Computed values

Task: estimate the GGA-PBEsol result for W2Nb2CN3 (Amm2, No. 38).
Answer: volume per atom 10.4 Å³/atom

Task: estimate the DFT-LDA result for SnMoSe4 (Cm, No. 8).
Answer: volume per atom 21.6 Å³/atom

Task: estimate the GGA-PBEsol result for Sc3Au2Cu (P4/mmm, No. 123).
Answer: volume per atom 18.1 Å³/atom

Q: What does HSE give for TiCoSi (P-62m, No. 189)?
A: The volume per atom is 12.5 Å³/atom.

Task: estimate the SG4 result for NbIrZn (P-62m, No. 189).
Answer: volume per atom 15.0 Å³/atom

Q: What does PET-OMAD-S (machine-learned potential) give for K2IBr3 (C2/m, No. 12)?
A: The volume per atom is 39.9 Å³/atom.

Q: What does r2SCANh give for Sr2LaFeO6 (Fm-3m, No. 225) (remark: not the ground state)?
A: The volume per atom is 14.1 Å³/atom.

As measured, VB2 (P6/mmm) has a volume of 7.93 Å³/atom (295 K, diffraction).
Q: What does HSE give for AlB2-type VB2 (P6/mmm, No. 191)?
A: The volume per atom is 7.6 Å³/atom.

Q: What does PET-MAD-S 1.6 (machine-learned potential) give for Ta2RuAlN2 (P4/nmm, No. 129)?
A: The volume per atom is 12.6 Å³/atom.

Task: estimate the GGA-PBEsol result for Al4S4TeSe (Imm2).
Answer: volume per atom 24.4 Å³/atom

As measured, unstrained InP (F-43m) has a volume of 25.27 Å³/atom (diffraction).
Q: What does CHGNet 0.3.0 (machine-learned potential) give for WZ InP (-1.6% equibiaxial strain in (11-20))?
A: The volume per atom is 26.2 Å³/atom.

Task: estimate the TM result for RbP3 (I4/mcm, No. 140).
Answer: volume per atom 31.7 Å³/atom

Task: estimate the r²SCAN result for Ge4C (R3m).
Answer: volume per atom 18.4 Å³/atom

Task: estimate the rMS-RPBEl result for CsNaS2 (Imm2, No. 44).
Answer: volume per atom 43.0 Å³/atom

Q: What does r²SCAN give for Ca5NbO6 (C2/m, No. 12) (uniaxial strain ∥ [100]: +2.4%)?
A: The volume per atom is 13.2 Å³/atom.

Task: estimate the GGA-PBEsol result for Mo6B3C (Amm2, No. 38).
Answer: volume per atom 11.1 Å³/atom

Task: estimate the MACE-MPA-0 (machine-learned potential) result for Cd4S2TeSe (I-4m2).
Answer: volume per atom 23.6 Å³/atom

Q: What does GGA-PBEsol give for Nb6PtAl (Pm-3)?
A: The volume per atom is 16.9 Å³/atom.

Task: estimate the rVV10 result for HfTi4S3Se7 (P3m1, No. 156).
Answer: volume per atom 22.2 Å³/atom

Q: What does r²SCAN give for GaAuBi2 (R3m, No. 160) (at a pressure of 3 GPa)?
A: The volume per atom is 30.2 Å³/atom.

Q: What does PET-OMat-S (machine-learned potential) give for Ag2CdSnS4 (Pm) (+4.5% uniaxial strain along [100])?
A: The volume per atom is 25.9 Å³/atom.

Q: What does DFT-LDA give for SrSnS2 (R-3m)?
A: The volume per atom is 25.1 Å³/atom.

Task: estimate the GGA-PBEsol result for Mg2STe (P3m1) (+1.5% biaxial strain in the (0001) plane).
Answer: volume per atom 27.9 Å³/atom

In the lab, unstrained TaSe2 (P63/mmc) shows a volume of 21.75 Å³/atom (diffraction).
Q: What does HSE06+D3(BJ) give for TaSe2 (R-3m, No. 166) (uniaxial strain ∥ [11-20]: -0.75%)?
A: The volume per atom is 20.6 Å³/atom.

Task: estimate the HISS result for Sn4PbS2Se3 (Imm2, No. 44) (at a pressure of 1 GPa).
Answer: volume per atom 26.5 Å³/atom

Q: What does GGA-PBEsol give for FrScTe2 (P63/mmc)?
A: The volume per atom is 35.1 Å³/atom.

Q: What does DFT-LDA give for ZrMnCoGe (F-43m, No. 216)?
A: The volume per atom is 12.9 Å³/atom.

Q: What does GGA-PBEsol give for Al5P2As3 (Cm, No. 8)?
A: The volume per atom is 21.8 Å³/atom.

Q: What does HISS give for YPt2Cu (P4/mmm)?
A: The volume per atom is 16.6 Å³/atom.

Task: estimate the GGA-PBEsol result for CeFe2Si2 (I4/mmm, No. 139).
Answer: volume per atom 14.8 Å³/atom

Task: estimate the SevenNet-l3i5 (machine-learned potential) result for Al3InAsBi3 (Pmm2, No. 25).
Answer: volume per atom 32.8 Å³/atom

Q: What does r²SCAN give for Mg6S5Se (C2/m, No. 12)?
A: The volume per atom is 18.1 Å³/atom.